{"compound": "AgCuSc2Se4", "space_group": "I-42m", "method": "PET-MAD-S 1.6+D3(BJ) (machine-learned potential)", "average volume per atom [Å³/atom]": 25.3}
{"compound": "In2LiPd", "space_group": "Fm-3m", "method": "LDA", "average volume per atom [Å³/atom]": 16.7}
{"compound": "LaAg3Au", "space_group": "Imm2", "method": "r²SCAN", "average volume per atom [Å³/atom]": 21.8}
{"compound": "In2O5SeSr3", "space_group": "P4/mmm", "method": "HSE12s", "average volume per atom [Å³/atom]": 17.2}
{"compound": "ordered YSb0.2P0.8", "space_group": "Immm", "method": "MACE-MPA-0 (machine-learned potential)", "average volume per atom [Å³/atom]": 24.2}
{"compound": "Co3IrSc6Sn2", "space_group": "I4mm", "method": "SevenNet-0 (machine-learned potential)", "average volume per atom [Å³/atom]": 18.2}
{"compound": "HfNiP", "space_group": "P-6m2", "system": "+1.2% biaxial strain in the (0001) plane", "method": "r²SCAN", "average volume per atom [Å³/atom]": 14.5}
{"compound": "K2PtS2", "space_group": "Cmc21", "method": "revPBE0", "average volume per atom [Å³/atom]": 25.9, "experiment": "K2PtS2 (Immm): volume = 23.82 Å³/atom (diffraction)"}